{"formula": "kesterite AgCuZnSnSe4", "xc": "hybrid DFT (HSE06)", "Nv*K* for holes (HSE06)": 1.0, "HSE06 hole effective mass along the lightest direction [m_0]": 0.68, "HSE06 hole effective mass along the heaviest direction [m_0]": 0.77, "min[E_VB1(k) − E_VB2(k)] for the top two valence bands near the VBM (HSE06) [eV]": 0.03, "assured hole Fermi surface complexity factor (HSE06)": 1.0, "assured hole density-of-states effective mass (HSE06) [m_0]": 0.76}
{"formula": "Gd2ZrO5(310)", "sg": "C2/c, #15", "xc": "DFT (r2SCAN)", "E_surf [J m-2]": 0.82}
{"formula": "AgAuTeSe3", "sg": "P2_1/m, #11", "xc": "the study of doping limits (r2SCAN+rVV10, against HSE06's band edges)", "n-type doping limit (E_CBM − EF) [eV]": -0.37}
{"formula": "orthorhombic ZnSiN2", "sg": "Pna21", "case": "(100) surface", "xc": "r2SCAN+rVV10", "E_vac − E_VBM [eV]": 5.69}
{"formula": "AcSBr", "sg": "P2_1/c, #14", "xc": "r2SCAN+rVV10", "density ρ [g cm⁻³]": 5.70, "energy relative to competing phases [meV per atom]": 12, "cohesive energy [eV per atom]": 5.26}
{"formula": "BaSi2O2N2", "sg": "Pbcn, #60", "xc": "DFT (r2SCAN)", "density ρ [g cm⁻³]": 4.53, "energy relative to competing phases [meV per atom]": -6, "cohesive energy [eV per atom]": 6.08}
{"formula": "RbCu2VS4", "sg": "Ama2, #40", "experiment": "band gap 1.45 eV (optical measurement)", "xc": "hybrid DFT (HSE06)", "calculated smallest direct gap [eV]": 2.23, "calculated electronic band gap Eg with SOC included [eV]": 2.14}
{"formula": "ScHfN", "sg": "P3m1, #156", "xc": "DFT (r2SCAN)", "density ρ [g cm⁻³]": 8.36, "energy relative to competing phases [meV per atom]": 109, "cohesive energy [eV per atom]": 6.42, "density of states at the Fermi level [per eV per atom]": 0.46}
{"formula": "HfNb3", "sg": "Immm, #71", "xc": "DFT (r2SCAN)", "B0 [GPa]": 151}
{"formula": "Rb2AgHg2Cl8", "sg": "C2/m, #12", "xc": "hybrid DFT (HSE06)", "calculated energy band gap [eV]": 1.67}
{"formula": "Pd3Se2", "sg": "R32", "case": "(10-11) surface", "xc": "the study of adsorption in HSE06 (starting from r2SCAN's structures)", "E_ads of OH (HSE06) [eV]": 1.24, "O adsorption energy (HSE06) [eV]": 2.47, "HSE06 adsorption energy difference E_ads(O) − E_ads(OH) [eV]": 1.23}
{"formula": "ordered Ta0.5Nb0.5VNi", "sg": "Amm2, #38", "xc": "DFT (r2SCAN)", "rigidity modulus [GPa]": 89, "E-modulus [GPa]": 234}
{"formula": "skutterudite IrSb3", "experiment": "bulk modulus 105 GPa (skutterudite)", "xc": "r2SCAN+rVV10", "B0 [GPa]": 112}
{"formula": "CdNb2O6", "sg": "Pbcn", "case": "(311) surface", "xc": "r2SCAN+rVV10", "remark": "perhaps lowered by a distortion", "E_surf [J m-2]": 1.16}
{"formula": "LiNb2O5", "sg": "Cmcm", "xc": "DFT (r2SCAN)", "elongation of the crystal's equilibrium form": 1.07, "Wulff shape flatness": 1.04, "dominant facet family's share of the equilibrium crystal shape (ECS) area [%]": 23, "Wulff-shape surface energy Σγ_hkl A_hkl/ΣA_hkl [J m-2]": 0.90, "energy of formation of a 5 nm nanocrystal [eV per atom]": -2.662, "sphericity of the Wulff shape": 0.95}
{"formula": "Ni2Cu3Ga8", "sg": "R-3m", "xc": "DFT (r2SCAN)", "rigidity modulus [GPa]": 59, "E-modulus [GPa]": 151}
{"formula": "La4Pd3Sn", "sg": "Pmm2, #25", "xc": "DFT (r2SCAN)", "B0 [GPa]": 65}
{"formula": "ZrO2", "sg": "Pbcn", "case": "(111) surface, on: cation", "xc": "DFT (r2SCAN)", "remark": "with the H2O split", "adsorption energy for H2O bound to a cationic metal or metalloid centre [eV]": -1.88, "E_ads(H2O) − E_ads(NH3) on a metal or metalloid ion [eV]": -0.29}
{"formula": "Nb3B4", "sg": "Immm", "case": "(017) surface", "xc": "DFT (r2SCAN)", "E_surf [J m-2]": 3.09}
{"formula": "TiMn2B4", "sg": "Immm, #71", "xc": "DFT (r2SCAN)", "E_form [eV per atom]": -0.71}
{"formula": "Ti4MoTe4(110)", "sg": "I4/m, #87", "xc": "DFT (r2SCAN)", "E_surf [J m-2]": 0.25}
{"formula": "ordered Mg0.5Cd0.25Zn0.25Se(010)", "sg": "Pmn2_1, #31", "xc": "DFT (r2SCAN)", "E_surf [J m-2]": 0.37}
{"formula": "RhPt3", "sg": "I4/mmm, #139", "xc": "DFT (r2SCAN)", "E_form [eV per atom]": -0.03}
{"formula": "BiRhTe", "sg": "P213", "case": "(110) surface", "xc": "r2SCAN+rVV10", "E_surf [J m-2]": 1.24}
{"formula": "ScTi2Al5", "sg": "I4/mmm", "case": "interstitial F", "xc": "DFT (r2SCAN)", "F binding energy (one added atom) [eV]": 2.15, "relaxation volume of one F interstitial [Å3]": 11.8, "net cell magnetic moment change ΔM for one added F atom [μB]": 0.60}
{"formula": "Th2NiP2", "sg": "P6_3/mmc, #194", "xc": "DFT (r2SCAN)", "net magnetic moment μ [μB per atom]": 0.00}
{"formula": "SmCuSn", "sg": "P6_3mc, #186", "xc": "DFT (r2SCAN)", "rigidity modulus [GPa]": 53, "E-modulus [GPa]": 130}
{"formula": "ScS2", "sg": "C2/m, #12", "xc": "hybrid DFT (HSE06)", "calculated energy band gap [eV]": 2.39}
{"formula": "LiNd(SO4)2(1-10)", "sg": "P-1, #2", "xc": "DFT (r2SCAN)", "adsorption energy for H2O bound to a cationic metal or metalloid centre [eV]": -1.12, "adsorption energy for NH3 bound to a cationic metal or metalloid centre [eV]": -1.23, "E_ads(H2O) − E_ads(NH3) on a metal or metalloid ion [eV]": 0.11}
{"formula": "InGa2N3", "sg": "Cmc2_1, #36", "case": "neutral Ga vacancy defect, Ga-rich", "xc": "DFT (r2SCAN)", "ΔEf [eV]": 7.56}
{"formula": "La8Ti8Sb7PO48(11-20)", "sg": "P312, #149", "xc": "DFT (r2SCAN)", "E_surf [J m-2]": 1.98}
{"formula": "LuIn3Al8Sb12(100)", "sg": "P1, #1", "xc": "DFT (r2SCAN)", "E_surf [J m-2]": 0.64}